Simulation summary

With PBE, we obtain for a neutral titanium vacancy (V_Ti) in hexagonal ZrTi2 (space group P6/mmm) (36 atoms per supercell) a mean density of states in a window of roughly ±0.4 eV centred on E_F of 1.189 states/eV per atom.

With SevenNet-0+D3(BJ) (machine-learned potential), we obtain for the (110) surface plane of orthorhombic ordered Ge0.5Si0.5O2 (space group C2221) (5.0 Å thick film) a surface formation energy of 0.72 J/m2.

Calculations on antimony on the silicon site (Sb_Si) (site 2 of 3) in monoclinic ordered PdGe0.25Si0.75 (space group Pm) (-3% biaxial strain in the (010) plane (indexed on the ordered cell), 16.7% Sb doping) with PBE yield a cell parameter a of 5.508 angstrom, a cell parameter along the b axis of 3.799 angstrom, a cell length c of 6.042 angstrom, an avg. dopant–NN distance (8 neighbors) of 2.749 angstrom and a volume change per atom of 4.191 %.

Calculations on vanadium on the tungsten site in monoclinic ordered W0.5Mo0.5O3 (space group Pm) (1 of 4 replaced) with r2SCAN (remark: doubtful: it includes the strain energy of another functional's geometry) yield a ΔE_sub of 1.82 eV.

Calculations on the (110) surface plane of rutile TiO2 (space group P42/mnm) (13.1 Å thick film) with Buckingham (force field) yield a surface formation energy of 1.77 J/m2. In the lab, TiO2 (rutile, P42/mnm) shows a mean surface energy of 2.2 J/m² (anhydrous surface).

Calculations on a neutral Hf vacancy in LaAgHf2O6 (space group Pmn21) (40-atom cell) with PBE yield a mean radial shift ⟨Δr⟩ of the defect's first neighbours (negative if inward) of 0.148 angstrom and a largest host-atom relaxation distance of 1.084 angstrom.

With PBEsol, we obtain for the (010) surface of HfZrO4 (space group Cmmm) (13.8 Å film) an electron affinity χ of 3.88 eV.

With r2SCAN, we obtain for ReWMo2P4I4 (space group Pm) a calculated band gap of 0.00 eV.

With PBE, we obtain for rhombohedral CoNiSi4 (space group R-3m) (remark: doubtful: it includes the strain energy of another functional's geometry) an E_form of -0.38 eV atom⁻¹.

With r2SCAN, we obtain for the (001) surface plane of orthorhombic MnP (8.8 Å thick film) a calculated band gap of 0.00 eV. As measured, bulk MnP (Pnma) has a band gap of 0 eV (a metal, no gap).

With SevenNet-l3i5 (machine-learned potential), we obtain for the (100) surface of PtGe2 (space group Pnnm) (11.6 Å film) a surface formation energy of 1.20 J/m2.

Calculations on orthorhombic ordered TlSe0.5S0.5 (space group Ima2) with optB86b-vdW yield a harmonic mean of the directional hole effective masses of 0.514 m₀.

With LDA, we obtain for B substituting for C (next to 4 Si) in SnSi3C2Ge2 (space group Pmm2) (1 in 8) a mean density of states in a window of roughly ±0.4 eV centred on E_F of 0.231 states/eV per atom.

With PET-MAD-S 1.6 (machine-learned potential), we obtain for the (11-20) surface plane of rhombohedral ordered Ga0.5Al0.5As0.5Sb0.5 (space group R3m) (6.3 Å thick film) a surface formation energy of 0.69 J/m2.

With PET-OMat-S (machine-learned potential), we obtain for a neutral V vacancy in VTaSe4 (space group P-6m2) (24-atom cell, from the pure elements) (remark: doubtful: it includes the strain energy of another functional's geometry) a formation enthalpy of 3.80 eV.

Calculations on hexagonal CsNiCl3 (space group P63/mmc) with r2SCAN yield a cell volume per atom of 26.9 A^3/atom. Experimentally, it has a volume of 25.93 Å³/atom (100 K, diffraction).

With PBE+D3(BJ), we obtain for Ge2AsP (space group Cm) an E_form of -0.02 eV atom⁻¹.

Calculations on the (10-10) surface plane of hexagonal GaN (5.5 Å thick film) with PBEsol+D3(BJ) yield a calculated band gap of 1.99 eV. Experiment gives bulk GaN (hexagonal, P63mc) a band gap of 3.4 eV.

With PW91, we obtain for monoclinic Ga2O3 a calculated band gap of 1.88 eV. Experiment gives it a band gap of 4.9 eV (bulk).

Calculations on a thin (001)-oriented layer of Mg2Ag (~10 Å thick, outermost Mg replaced by Li) with optB88-vdW (remark: doubtful) yield a mean density of states in a window of roughly ±0.2 eV centred on E_F of 0.352 states/eV per atom.

With PET-MAD-S 1.6 (machine-learned potential), we obtain for the (0001) surface plane of hexagonal ScZn3 (space group P63/mmc) (8.8 Å thick film) a surface formation energy of 1.31 J/m2.

With r2SCAN, we obtain for the (100) surface plane of orthorhombic GaAl2P3 (space group Imm2) (3.9 Å thick film) an IP of 6.15 eV.

With PBE+D3(BJ), we obtain for a two-dimensional (2D) nanosheet of monoclinic MgSn5O6 (space group Pm) (1-layer) a cleavage energy of 0.48 J/m2.

Calculations on Mg3ZnO4 (space group Pm-3m) with PBE yield a cell parameter a of 4.276 angstrom.

Calculations on monoclinic HgMg4ZnS4Se2 (space group Cm) with r2SCAN yield a harmonic mean of the directional hole effective masses of 0.623 m₀ and a mixing energy relative to HgZn5S4Se2 and HgMg5S4Se2 in the Cm structure of 11.60 meV atom⁻¹.

With PBE, we obtain for the (010) surface of Ga3PAs2 (space group Imm2) (6.0 Å film) an IP of 5.18 eV.

With LDA, we obtain for monoclinic VRuO4 (space group P21/c) a min. internuclear distance of 1.900 angstrom.

With RPBE, we obtain for Ni3PtGeSi3 (space group Pm) a calculated band gap of 0.00 eV.

With PBEsol, we obtain for a thin (100)-oriented layer of CaPd2As2 (thickness: approx. 9 Å, indexing: ordered cell, substitution: Si for outermost As) (remark: doubtful) a mean density of states in a window of roughly ±0.2 eV centred on E_F of 0.590 states/eV per atom.

Calculations on monoclinic ordered In0.75Ga0.25P0.5As0.5 (space group Pm) with PET-OMAD-S (machine-learned potential) yield a Voigt–Reuss–Hill shear modulus of 29.15 GPa, a Hill Young's modulus E_H of 75.37 GPa, a mixing energy relative to In2PAs and Ga2PAs in the Pmn21 structure of 17.91 meV atom⁻¹, a polycrystalline Poisson's ratio ν (Hill average) of 0.293, a H_V (empirical estimate) of 4.401 GPa and a polycrystalline longitudinal elastic wave velocity v_l of 4.405 km s⁻¹.

With PBE, we obtain for tin on the germanium site (Sn_Ge) in tetragonal MoGeSi (space group I4mm) (1 of 9 replaced) a cell parameter a of 3.293 angstrom, a cell length c of 8.153 angstrom, an avg. dopant–NN distance (10 neighbors) of 2.756 angstrom and a volume change per atom of 1.811 %.

With LDA, we obtain for a two-dimensional (2D) nanosheet of beta-InSe (1-layer) a calculated smallest valence-to-conduction band gap at the same k-point of 1.581 eV. Measurements on InSe (P63/mmc) find a band gap of 1.34 eV (as the energy of the lowest free exciton, at 17 K, by optical absorption, on a single crystal).